[r²SCAN] orthorhombic RbCa2TaO5 (space group Immm) (remark: doubtful): hole mass (harmonic mean over directions) = 2.128 m_e
[vdW-DF-C09] trigonal LiRuF6 (space group P312), (11-20) biaxial strain, ε = +3%: net moment = 0.38 μB/atom
[PET-OMat-S (machine-learned potential)] wurtzite aluminium nitride (space group P63mc), +1% uniaxial deformation along [0001]: volume = 10.7 Å³/atom; vs observed: unstrained AlN (P63mc): volume 10.43 Å³/atom (diffraction)
[HISS] Ru3Zn (space group P-6m2), +2% biaxial strain in the (10-10) plane: volume = 13.6 Å³/atom